Calculated properties

We ran r2SCAN+U on Ba5Mn5O48S12Tl2 [P2] and found that its density is 4.03 g/cm³ and its energy above competing phases is 28 meV/atom.
We ran r2SCAN+rVV10 on AlInMgTe4 [I-4] and found that its shear modulus is 16 GPa and its Young's modulus is 41 GPa.
When NiTe3(101) surface [Pnnm] (no spin) is calculated with r2SCAN+rVV10, the surface energy is 0.45 J/m2.
We ran r²SCAN on GePtSc [Pnma] and found that its density is 9.97 g/cm³, its energy above competing phases is -90 meV/atom, its cohesive energy is 5.68 eV/atom and its states at Fermi level is 0.37 per eV per atom.
We ran r²SCAN on Cr7FeN8 [P2/m] and found that its largest atomic moment is 3.56 μB, its magnetisation is 0.00 T and its lead of parallel spins over the best other order is -219 meV per magnetic atom.
We ran PBE0 on mercury(II) orthoborate [R-3c] and found that its band gap by PBE0 is 4.81 eV.
When BaSe6Ta3 [P-62m] is calculated with r2SCAN+rVV10, the volume is 25.7 Å³/atom.
When NO2TaTi2(21-30) surface [P-6m2] is calculated with r²SCAN (remark: perhaps lowered by a distortion), the surface energy is 2.07 J/m2.
When IrK4LiSn9 [I4mm] is calculated with r2SCAN+rVV10, the energy of formation is -0.27 eV/atom.
When N8RbTa2Zr5 [R-3m] is calculated with r²SCAN, the energy of formation is -1.57 eV/atom.
When Li2O7Sn3 [P-1] is calculated with r2SCAN+rVV10, the calculated band gap is 2.91 eV.
We ran r²SCAN on LaNi2P2 [I4/mmm] and found that its shear modulus is 50 GPa and its Young's modulus is 129 GPa.
We ran r²SCAN on C49 TiSi2 [Cmcm] and found that its density is 4.07 g/cm³, its energy above competing phases is -16 meV/atom, its cohesive energy is 5.22 eV/atom and its states at Fermi level is 0.24 per eV per atom. Experiment gives it a density of 3.85 g/cm³ (C49, X-ray).
When BCo34LiO36 [Pm] is calculated with r2SCAN+U, the volume is 11.7 Å³/atom.
When Cl6RuTi [Fdd2] is calculated with r2SCAN+U, the net moment is 0.00 μB/atom.
We ran r²SCAN on CN2TaTi2 [Pmmn] and found that its bulk modulus is 304 GPa.
When O3PtSr [R-3] is calculated with r²SCAN, the volume is 14.1 Å³/atom.
We ran r²SCAN on Co5Ni3Pt7 [Cmmm] (remark: the magnetic order is undecided) and found that its largest atomic moment is 2.21 μB, its magnetisation is 0.90 T, its size of the spin polarisation at Fermi level is 63 % and its lead of parallel spins over the best other order is 1 meV per magnetic atom.
When ordered Hg0.25Zn0.75Te [P-43m] is calculated with r2SCAN+rVV10, the volume is 29.7 Å³/atom.
When Be2C2Hf [P-3m1] is calculated with HSE06, the energy of formation is -0.53 eV/atom.
We ran r²SCAN on Cu at infinite dilution in MoNb4Si3 [I4/mcm] and found that its heat of solution of Cu is 0.72 eV, its heat of solution of Cu at saturation is 0.91 eV, its change of volume by one atom of Cu is -2.5 Å³ and its excess of the heat at saturation over that from the element is 0.19 eV.
We ran r2SCAN+rVV10 on lanthanum sulfide chloride(111) surface [P2_1/c] and found that its surface energy is 0.52 J/m2.
We ran HSE06 on KSbTe2 [Fd-3m] and found that its calculated least direct gap is 1.45 eV and its calculated band gap with spin-orbit coupling is 1.14 eV.
We ran r²SCAN on H_i in MnP-type iridium monosilicide [Pnma] and found that its binding energy of one added H atom is -0.58 eV, its volume that one added H atom takes up is 4.8 Å³ and its change of the cell's net moment with one H atom added is 0.00 μB.
When Mg4N2Na2P4SSrTh2 [I4/mmm] is calculated with r2SCAN+rVV10, the net moment is 0.00 μB/atom.
When In5IrSm3 [P-62m] is calculated with r²SCAN, the energy of formation is -0.70 eV/atom.
When Ca9Ge2S8 [P2_1/m] is calculated with r²SCAN, the energy of formation is -2.12 eV/atom.
We ran r²SCAN on CN4SiZr4(01-12) surface [R3m] and found that its surface energy is 2.08 J/m2.
When CaHfN2 [P4/nmm] is calculated with r²SCAN, the density is 6.51 g/cm³ and the cohesive energy is 6.14 eV/atom.
When AlSc [I-4m2] is calculated with PBEsol, the energy of formation is -0.41 eV/atom.
We ran r²SCAN on C6Pb5Zr8 [R3m] and found that its energy of formation is -0.76 eV/atom.
We ran r2SCAN+U on wolframite-type MgMoO4 [P2/c] and found that its volume is 10.9 Å³/atom. As measured, MgMoO4 (C2/m) has a volume of 13.23 Å³/atom (293 K, diffraction).